PBE+D3(BJ) predicts that trigonal Sn4GeSe10 (P-3m1, no. 164) (+2.4% strain along [1-100], no Poisson relaxation) has a computed energy band gap of 0.00 eV. r²SCAN gives cubic Ag2CoBi (Fm-3m, no. 225) a heat of formation of 0.47 eV/atom. GGA-PBE gives orthorhombic BaCaCd2Si2 (Pmm2, no. 25) a heat of formation of -0.27 eV/atom. GGA-PBE gives monoclinic GaAlO3 (Cm, no. 8) (under uniaxial strain of -1% in the [010] direction) a cell length a of 12.28 angstrom, a b-axis length of 2.981 angstrom, a c of 5.771 angstrom, a density of 4.681 g/cm3, a mean distance to the closest neighbouring atom of 1.840 angstrom and a minimum first-shell distance around O of 1.788 angstrom. LDA gives a sheet of Al2SeS (remark: without LO-TO splitting) a highest-frequency Γ mode without LO–TO splitting of 485 1/cm. r²SCAN predicts that HfGe2SiO8 (C2/m) has a computed energy band gap of 3.17 eV. HSE06 predicts that hexagonal Y2MnFeO6 (P-6m2, no. 187) (at 16 gigapascals) (remark: not the ground state) has a magnetization M of 0.90 μ_B/atom. LDA gives trigonal ZrSiC2 (P3m1, no. 156) (biaxially strained by +0.8% in the (0001) plane) a conduction-band effective mass of 0.71 mₑ. GGA-PBE gives trigonal Ge5Si3 (P3m1, no. 156) (biaxially strained by +1% in the (0001) plane) a cell length a of 4.025 angstrom, a c of 13.04 angstrom, a density of 4.059 g/cm3, a mean distance to the closest neighbouring atom of 2.448 angstrom, a minimum first-shell distance around Ge of 2.428 angstrom and a longest Ge–neighbour distance in the first coordination sphere of 2.488 angstrom. rigid-ion Morse (force field) gives orthorhombic ZrTi3O8 (Immm, no. 71) (biaxially strained by +2% in the (001) plane) a cell volume per atom of 11.4 Å³ per atom. PBE+D3 predicts that monoclinic AlGaNP (Pc, no. 7) (remark: doubtful: it includes the strain energy of another functional's geometry) has a heat of formation of -0.48 eV/atom. LDA gives rhombohedral HfNb2CrC4 (R3m, no. 160) (remark: doubtful: it includes the strain energy of another functional's geometry) a heat of formation of -0.52 eV/atom. GGA-PBEsol predicts that monoclinic Zr2CoCu (Pm, no. 6) (under uniaxial strain of +0.75% in the [001] direction) has a longest Co–neighbour distance in the first coordination sphere of 2.759 angstrom. r²SCAN predicts that cubic Hf3InN4 (Pm-3m, no. 221) has a density of 12.28 g/cm3, a mean distance to the closest neighbouring atom of 2.285 angstrom, a cell length a of 4.571 angstrom and a mean distance between the indium site and the 6 closest atoms of 2.285 angstrom. MACE-MPA-0 (machine-learned potential) gives Li2Fe3TeO8 (P63mc) a cell volume per atom of 11.2 Å³ per atom. GGA-PBE gives orthorhombic GeSc2SeTe3 (Imm2, no. 44) (biaxially strained by -3.6% in the (001) plane) a longest Se–neighbour distance in the first coordination sphere of 2.826 angstrom and a strain perpendicular to the (001) plane of 2.823 %. GGA-PBEsol predicts that rhombohedral InSc5N6 (R32, no. 155) (remark: doubtful: it includes the strain energy of another functional's geometry) has a heat of formation of -1.82 eV/atom. optB86b-vdW gives monoclinic Au2PbS3 (Cc, no. 9) (under uniaxial strain of +0.5% in the [010] direction) a hole effective mass (harmonic mean over directions) of 0.385 mₑ. PBE0@PBE gives monoclinic gallium(III) selenide a computed minimum direct band gap of 2.498 eV. In the lab, it shows a band gap of 1.98 eV (β, 300 K, electrical). r²SCAN predicts that fcc Fe (Fm-3m) (remark: not the ground state; doubtful) has a cell volume per atom of 12.3 Å³ per atom. Measurements on Fe (Fm-3m) find a volume of 11.89 Å³/atom (diffraction). GGA-PBE gives hexagonal Bi2GaInSe6 (P-6m2, no. 187) (remark: doubtful) a density of states within about 0.2 eV of the Fermi energy of 0.125 states/eV per atom. PET-OMat-S (machine-learned potential) predicts that B1 silicon carbide has a heat of formation of 0.49 eV/atom. In experiments on SiC (cubic, F-43m), the formation enthalpy is -65 kJ/mol. GGA-PBE predicts that orthorhombic HfTaSi2 (Cmmm, no. 65) has a cell volume per atom of 16.7 Å³ per atom. GFN1-xTB (tight binding) predicts that trigonal titanium disulfide (P-3m1, no. 164) (biaxially strained by +2.4% in the (0001) plane) (remark: doubtful: it relaxed to a cell whose proportions differ from the given one's by over 8%) has a lowest optical phonon frequency at Γ (imaginary shown as negative) of 209.9 1/cm.